{"formula": "Zn2SnSiAs4", "sg": "I-42m", "xc": "PET-OMat-S (machine-learned potential)", "atomic volume [A^3/atom]": 24.2}
{"formula": "La2CuCoGe4", "sg": "Pm", "xc": "HSE06", "atomic volume [A^3/atom]": 19.5}
{"formula": "orthorhombic CdMg3RbP3", "sg": "Pmm2", "xc": "r2SCAN", "atomic volume [A^3/atom]": 24.5}
{"formula": "monoclinic NbLa2LiO6", "sg": "P21/c", "xc": "SevenNet-l3i5+D3(BJ) (machine-learned potential)", "atomic volume [A^3/atom]": 13.0}
{"formula": "monoclinic Si2GeSn", "sg": "P2/m", "xc": "rSCAN", "atomic volume [A^3/atom]": 24.2}
{"formula": "orthorhombic ZnMg2CdTe4", "sg": "Pmm2", "xc": "PET-OMat-S (machine-learned potential)", "atomic volume [A^3/atom]": 33.7}
{"formula": "Ni2In3Sn", "sg": "Pn-3m", "xc": "LDA", "atomic volume [A^3/atom]": 18.6}
{"formula": "Ga2TeSe", "sg": "P2/m", "xc": "HSE06+D3", "atomic volume [A^3/atom]": 28.2}
{"formula": "Ta4CN", "sg": "C2/m", "xc": "r²SCAN+D3(BJ)", "atomic volume [A^3/atom]": 13.4}
{"formula": "rhombohedral YCaTeSe", "sg": "R3m", "xc": "r2SCAN", "atomic volume [A^3/atom]": 27.6}
{"formula": "tetragonal CrVTa2", "sg": "P4/mmm", "xc": "optPBE-vdW", "atomic volume [A^3/atom]": 15.4}
{"formula": "monoclinic Ni2TiHfSiGe", "sg": "Cm", "xc": "HSE06", "atomic volume [A^3/atom]": 15.2}
{"formula": "rhombohedral PtCo", "sg": "R3m", "xc": "r2SCAN", "atomic volume [A^3/atom]": 13.4, "experiment": "PtCo (P4/mmm): volume 13.34 Å³/atom (diffraction)"}
{"formula": "hexagonal CuFe3Sc2", "sg": "P63/mmc", "xc": "PBEsol", "atomic volume [A^3/atom]": 13.6}
{"formula": "cubic YF3", "sg": "Pm-3m", "xc": "PBEsol", "atomic volume [A^3/atom]": 20.3, "experiment": "YF3 (Pnma): volume 11.96 Å³/atom (diffraction)"}
{"formula": "monoclinic V2Sc2O7", "sg": "C2/m", "xc": "r²SCAN+D3(BJ)", "atomic volume [A^3/atom]": 12.6}
{"formula": "tetragonal Mg2STe", "sg": "I-42d", "xc": "SevenNet-0 (machine-learned potential)", "atomic volume [A^3/atom]": 28.0}
{"formula": "monoclinic Rb2Te5", "sg": "C2/m", "xc": "PBEsol", "atomic volume [A^3/atom]": 37.8}
{"formula": "monoclinic Cd3MgTe4", "sg": "Cm", "xc": "PBEsol", "atomic volume [A^3/atom]": 34.0}
{"formula": "tetragonal CuPdHf", "sg": "I4mm", "xc": "PET-MAD-S 1.6 (machine-learned potential)", "atomic volume [A^3/atom]": 16.0}
{"formula": "BaScZn2", "sg": "P4/mmm", "xc": "PET-OMAD-S (machine-learned potential)", "atomic volume [A^3/atom]": 23.7}
{"formula": "hexagonal Mn7P4", "sg": "P-6m2", "xc": "r2SCAN", "atomic volume [A^3/atom]": 12.6}
{"formula": "hexagonal Zn4Cd6Sr", "sg": "P-6m2", "xc": "optB86b-vdW", "atomic volume [A^3/atom]": 21.0}
{"formula": "monoclinic Ga2Pt2CaBa", "sg": "C2/m", "xc": "PBEsol", "atomic volume [A^3/atom]": 22.8}